crystal; space group; method; volume [Å³ per atom]; observed
BaNd2ZnO5; I4/mcm; DFT (LDA); 14.0; volume = 14.72 Å³/atom (diffraction)
Al2Mg3O12Si3; Ia-3d; HSEsol; 9.2; volume = 9.36 Å³/atom (30 K, diffraction)